First-principles data

formula, space group, system, functional, remark, result, expt.
ordered ZnS0.5Se0.5, #166, -, PBEsol, -, N(E) within ~0.2 eV of EF 0.261 states/eV per atom; mean magnitude of the group velocity on the Fermi surface 3.936 10⁵ m/s, -
GaSnAs2, #166, pressurized to 7.5 GPa, r²SCAN+D3(BJ)-ATM, -, N(E) within ~0.2 eV of EF 0.298 states/eV per atom, -
InGaBiI, #186, -, PBEsol, doubtful, N(E) within ~0.2 eV of EF 0.083 states/eV per atom, -
HfNb2WN4, #25, ε_biax = +1.5% in the (001) plane, PBEsol, -, N(E) within ~0.2 eV of EF 0.205 states/eV per atom; strain energy per atom 9.414 meV/atom; average in-plane stress (tensile positive) 9.642 GPa, -
YCl, -, 2D sheet, PBE, -, N(E) within ~0.2 eV of EF 1.605 states/eV per atom, -
TaSi2C3, Imm2, +3% biaxial strain in the (001) plane, optB88-vdW, -, N(E) within ~0.2 eV of EF 0.220 states/eV per atom, -
B8 FeO, -, +1.5% [11-20] uniaxial strain, LDA, -, N(E) within ~0.2 eV of EF 0.880 states/eV per atom; mean magnitude of the group velocity on the Fermi surface 1.808 10⁵ m/s; maximum atom-resolved spin moment 3.207 μB, "FeO (Fm-3m): ordered moment = 4.03 μB (for Fe, for the composition Fe₀.₉₉O, at 8 K, by neutron diffraction, on a powder)"
Fe5Co2PdNi2, #123, "+1.5% strain along [001], no Poisson relaxation", PBE, -, N(E) within ~0.2 eV of EF 1.192 states/eV per atom; degree of spin polarisation around EF -74.78 %; maximum atom-resolved spin moment 2.896 μB; stress along the uniaxial loading direction (positive for tension) 2.962 GPa, -
SnMgTe2, #166, -, PBE, doubtful, N(E) within ~0.2 eV of EF 0.052 states/eV per atom, -
Fe2Au3, I4/mmm, -, WC, -, N(E) within ~0.2 eV of EF 0.750 states/eV per atom; maximum atom-resolved spin moment 2.926 μB, -
CaIn2, P63/mmc, -1.2% biaxial strain in the (0001) plane, PBEsol, -, N(E) within ~0.2 eV of EF 0.149 states/eV per atom; strain energy per atom 3.394 meV/atom; average in-plane stress (tensile positive) -1.578 GPa, -
W3Ag2, #69, ε_biax = +1.2% in the (100) plane, PBEsol, -, N(E) within ~0.2 eV of EF 0.547 states/eV per atom; strain energy per atom 3.141 meV/atom; average in-plane stress (tensile positive) 2.843 GPa, -